| Compound | Symmetry | Case | Functional | Remark | Result | experiment |
|---|---|---|---|---|---|---|
| Mo4 S7 Se1 | Cm | +0.8% equibiaxial strain in (100) | GFN1-xTB (tight binding) | doubtful: it relaxed to a cell whose proportions differ from the given one's by over 8% | elastic strain energy 1.315 meV/atom; half-trace of the in-plane stress tensor (compression negative) 1.422 GPa | - |
| Sr-åkermanite (strontium magnesium disilicate) | P-421m | - | r²SCAN | - | cell volume per atom 13.8 Å³ per atom | volume 13.81 Å³/atom (293 K, diffraction) |
| AlBN2 | P3m1 | - | GW (G₀W₀@PBEsol) | - | theoretical band gap 5.59 eV | - |
| chromium niobium nitride (CrNbN2) | R-3m | - | GGA-PBEsol | - | formation energy from the elements -0.83 eV per atom | - |
| HgCdCl4 | - | sheet | HSE | - | theoretical band gap 4.13 eV | - |
| C1 Hf1 P3 Ti3 | R3m | - | GGA-PBE | - | formation energy from the elements -1.00 eV per atom | - |
| barium bismuth niobium oxide (Ba2BiNbO6) | I4/m | - | TPSS | - | theoretical minimum direct band gap 2.309 eV | Ba2BiNbO6 (double perovskite, R-3): smallest direct gap 3.24 eV (film, UV-vis transmission and reflection) |
| RuCoPtCu intermetallic | P4mm | - | SevenNet-0 (machine-learned potential) | - | bulk modulus B 221 GPa | - |
| indium silver oxide (InAgO) | Cmme | P = 9 GPa | GGA-PBEsol | - | unit-cell parameter a 6.958 Å; b-axis length 8.622 Å; lattice parameter c 3.159 Å; crystallographic density Dx 8.366 g/cc; mean NN distance 2.131 Å; ⟨d⟩ from the Ag site to its 2 NNs 2.101 Å | - |
| lanthanum yttrium oxide (La3YO6) | Pm | under biaxial strain of -1.5% in the (001) plane, other dimensions fixed | BLYP | - | elastic strain energy 5.129 meV/atom; half-trace of the in-plane stress tensor (compression negative) -3.419 GPa | - |
| HfTiN | Cmmm | -1% uniaxial strain along [010] | PET-OMAD-S (machine-learned potential) | - | elastic strain energy 1.420 meV/atom; σ_uniaxial (tensile > 0) -3.428 GPa | - |
| Zn2SeTe | R3m | - | Stillinger-Weber (force field) | - | cell volume per atom 25.6 Å³ per atom | - |